DFT results

## Mg4ZnO5(1 0 0) surface (C2/m), 12.9 Å thin film
r2SCAN+rVV10 results
remark: doubtful: it includes the strain energy of another functional's geometry
E_surf: 3.46 J/m²

## Co2B(1 0 1) surface (I4/mcm), 6.4 Å thin film
DFT (LDA) results
mean density of states in a window of roughly ±0.2 eV centred on EF: 1.306 states/eV per atom
DOS spin polarization near EF: -57.38 %
maximum atom-resolved spin moment: 1.118 μ_B

## VOCl (Pmmn), Se_Cl defect, doped with 12.5% selenium and biaxially strained by +1.5% in the (001) plane
r2SCAN+D3(BJ) results
computed HOMO-LUMO gap: 0.000 eV

## HfGeO4 (C2/c), neutral V_Ge defect, 24-atom host supercell, chemical potentials taken from the elemental phases
DFT (PBEsol) results
remark: doubtful: it relaxed to a cell whose proportions differ from the given one's by over 8%
formation energy E_f: 11.29 eV

## BiPd (P63/mmc)
DFT (PBEsol) results
lattice constant a: 4.261 angstrom
c lattice constant: 5.615 angstrom
lab value: a = 4.23, c = 5.69 Å (sobolevskite)

## Bi2TiMoO8 (C2), neutral O vacancy (site 2 of 4), 24-atom cell
mBJ results
M_tot per cell: 2 μ_B
maximum atom-resolved spin moment: 0.805 μ_B

## IrO2 (P42/mnm), neutral C_i defect, supercell size: 24 atoms, chemical potential limit: Ir-rich
DFT (PBEsol) results
remark: doubtful: it includes the strain energy of another functional's geometry
formation energy E_f: 3.55 eV

## SnPtSe4 (P2/m), two-dimensional (2D) nanosheet, layer count 4
rVV10 results
cleavage energy Ecl: 0.48 J/m²

## PtHg2GaPb2 (R-3m), Ir_Pt defect, substitution level 1/4
DFT (PBE) results
lattice constant a: 4.720 angstrom
c lattice constant: 24.28 angstrom
average distance from the impurity site to the 8 nearest atoms: 2.886 angstrom
change in cell volume per atom: -0.845 %

## Ga2TeSe (P3m1)
PET-OMat-S+D3(BJ) (machine-learned potential) results
atomic volume: 27.1 A^3/atom

## Y2Ga2AlInN6 (P1)
MACE-MPA-0+D3(BJ) (machine-learned potential) results
formation energy: -1.00 eV/atom

## InAlZnO4(11-20) surface (R3m), 8.2 Å thin film
PBE+D3 results
electron affinity: 4.49 eV

## beta-Sn3N4 (P63/m), Ge_N defect (site 2 of 2), substitution level 1/16
HSEsol results
computed largest gap near EF: 0.543 eV
computed HOMO-LUMO gap: 0.000 eV
lab value: undoped Sn3N4 (Fd-3m): band gap 1.6 eV (powder, soft X-ray absorption and emission spectroscopy)

## Al6P3As2Sb(1 0 0) surface (C2), 12.0 Å thin film
HSE03 results
computed bandgap energy: 1.32 eV

## Sb2Se2Te (R3m)
PBE+D3(BJ) results
lattice constant a: 4.107 angstrom
c lattice constant: 28.60 angstrom
volumetric mass density: 6.308 g cm⁻³
average nearest-neighbor distance ⟨dNN⟩: 2.909 angstrom
average interlayer distance d: 9.534 angstrom
lab value: a = 4.112, c = 29.495 Å (diffraction)

## Ti3Co4Al5 (Pm)
optB88-vdW results
remark: doubtful: it includes the strain energy of another functional's geometry
formation energy: -0.39 eV/atom

## Ge7Si5 (P3m1)
optB86b-vdW results
remark: doubtful: it includes the strain energy of another functional's geometry
formation energy: 0.05 eV/atom

## Ta3CN2 (Ama2)
PET-OMat-S (machine-learned potential) results
formation energy: -0.90 eV/atom

## Ga2AsSb (P3m1), neutral As vacancy, 36-atom cell
DFT (PBE) results
mean outward relaxation of the nearest neighbours around the defect: -0.659 angstrom
max. displacement of host atoms: 2.544 angstrom

## HfZr2CN2(10-10) surface (P-3m1), 8.4 Å thin film
PET-OMat-S (machine-learned potential) results
E_surf: 2.53 J/m²

## SnGeSSe (R3m), (11-20) surface, 4.0 Å film
DFT (r2SCAN) results
E_surf: 0.16 J/m²

## BN (P-6m2), two-dimensional (2D) nanosheet, 1-layer slab
PBE0@PBE results
computed min. direct gap: 6.866 eV
lab value: BN (hexagonal layered, P63/mmc): smallest direct gap 6.36 eV (film, 300 K, photocurrent excitation spectroscopy)

## NaCuAs (P63/mmc), Ti_Na defect, substitution level 1/8
DFT (PBEsol) results
remark: doubtful
mean density of states in a window of roughly ±0.4 eV centred on EF: 0.451 states/eV per atom

## LaY5Nb2O14 (C2/m)
DFT (PBE) results
formation energy: -3.37 eV/atom